Calculated properties

| Formula | Space group | System | Theory | Remark | Result | observed |
|---|---|---|---|---|---|---|
| HfTiSiGe | Pm | - | PBEsol | doubtful: it includes the strain energy of another functional's geometry | formation enthalpy -0.78 eV per atom | - |
| SrCaH4 | P4/nmm | 2 + 2 superlattice | PET-OMat-S+D3(BJ) (machine-learned potential) | - | GH 30.79 GPa; VRH Young's modulus 73.66 GPa; Poisson's ratio (Hill) 0.196; longitudinal wave velocity of the polycrystalline aggregate 5.703 km/s; aggregate shear-wave velocity VS 3.506 km/s; elastic Debye temperature θD 471.8 K | - |
| Mo2W2S4Se3Te | Pm | 2 + 2 superlattice | r2SCAN+D3(BJ) | - | formation enthalpy -0.77 eV per atom | - |
| HfTiCN | P-6m2 | 4 + 4 superlattice | LDA | - | near-Fermi-level density of states (DOS, window half-width ≈ 0.4 eV) 0.258 states/eV per atom | - |
| fcc calcium metal | - | - | PET-OMat-S (machine-learned potential) | - | average volume per atom 42.0 A^3/atom | volume 43.34 Å³/atom (diffraction) |
| ZrS2 | - | sheet, two layers, turned 180°, S over a deeper S | LDA | - | bilayer binding energy 0.177 J m⁻² | - |
| 6R-TaS2 | R3m | - | r2SCAN | - | calculated band gap Eg 0.00 eV | - |
| GaSe | - | sheet, two layers, parallel, Se over Se | PBE+D3(BJ) | - | EA 3.91 eV | - |
| Zn4SeSTe2 | P3m1 | 1 + 1 superlattice | WC | doubtful: the gap is so narrow that the bands may be inverted | electron effective mass 0.08 m_0 | - |
| Fe2Pt4CuNi | P4/mmm | 1 + 1 superlattice | PBE | not the ground state | magnetization M 1.09 μB/atom | - |
| FePdNiPt | P4/mmm | 1 + 1 superlattice | LDA | doubtful: it includes the strain energy of another functional's geometry | formation enthalpy -0.03 eV per atom | - |
| RbLiS | P4/nmm | - | PET-OMat-S (machine-learned potential) | - | formation enthalpy -1.20 eV per atom | - |
| NiPd | P-6m2 | 1 + 1 superlattice | MEAM (force field) | - | elastic Debye temperature θD 358.0 K | - |
| cristobalite-like GeSe2 | I-42d | - | PBEsol | - | formation enthalpy -0.22 eV per atom | GeSe2 (phase not stated): formation enthalpy -90 kJ/mol (298 K) |
| BaSrCuO2Br | R-3m | 2 + 2 superlattice | LDA | - | D_calc 4.878 g cm⁻³; mean nearest-neighbor separation 2.249 Å; unit-cell parameter a 4.088 Å; lattice parameter c 56.50 Å; average distance between Ba and its 3 nearest neighbours 2.488 Å; average distance between Sr and its 3 nearest neighbours 2.424 Å | - |
| KInOSe | Pmm2 | - | PBE+D3(BJ) | - | average volume per atom 25.9 A^3/atom | - |
| Cd2Hg2Zn2Se3S3 | Pm | 1 + 1 superlattice | PBE | - | formation enthalpy -0.51 eV per atom | - |
| HgMgSe2 | P63mc | - | RPBE | - | calculated band gap Eg 0.38 eV | - |
| BiSbSeTe2 | - | free-standing 2D crystal, two layers, parallel, Te over Te | PBE+D3 | - | calculated band gap Eg 0.56 eV | - |
| HgSiN2 | P3m1 | - | r2SCAN | doubtful | near-Fermi-level density of states (DOS, window half-width ≈ 0.4 eV) 0.079 states/eV per atom | - |
| SnGeTeSe | Cm | 4 + 4 superlattice | LDA | - | average volume per atom 26.2 A^3/atom | - |
| Ga2SeS | - | free-standing 2D crystal, two layers, turned 180°, Se over S | HSE06 | doubtful | ionization potential (IP) 6.59 eV | - |
| ZrSnS3Te | P1 | 1 + 1 superlattice | PBEsol | - | average volume per atom 30.4 A^3/atom | - |
| molybdenum sulfoselenide | Pc | 2 + 2 superlattice | PBE+D3(BJ) | - | average volume per atom 18.5 A^3/atom | - |
| InGaSb2 | P-4m2 | 3 + 3 superlattice | PBE | - | bulk elastic modulus 40 GPa | - |
| Ta2MoWN4 | P-6m2 | 1 + 1 superlattice | LDA | doubtful: it includes the strain energy of another functional's geometry | formation enthalpy -1.05 eV per atom | - |
| InZnSiN3 | Cc | - | r2SCAN | - | hole effective mass (harmonic mean over directions) 0.812 m_0 | - |
| Zn2PI | P3m1 | - | PET-OMat-S+D3(BJ) (machine-learned potential) | - | average volume per atom 25.2 A^3/atom | - |
| KAgTa2O6 | P4/mmm | 2 + 2 superlattice | PBE | - | D_calc 7.798 g cm⁻³; mean nearest-neighbor separation 2.167 Å; unit-cell parameter a 4.009 Å; lattice parameter c 16.03 Å; average distance between K and its 12 nearest neighbours 2.838 Å; average distance between Ag and its 12 nearest neighbours 2.831 Å | - |
| Al3PAs2 | Imm2 | - | PBEsol | - | unit-cell parameter a 3.966 Å; unit-cell edge length b 11.89 Å; lattice parameter c 5.601 Å; D_calc 3.292 g cm⁻³; mean nearest-neighbor separation 2.400 Å; average distance between As and its 4 nearest neighbours 2.451 Å | - |
| NbNI | - | sheet, two layers, parallel, I over Nb | PBE+D3(BJ) | - | vacuum work function 3.65 eV | - |
| MnP-type PdGe | Pnma | - | MACE-MPA-0 (machine-learned potential) | - | average volume per atom 16.5 A^3/atom | volume 15.75 Å³/atom (diffraction) |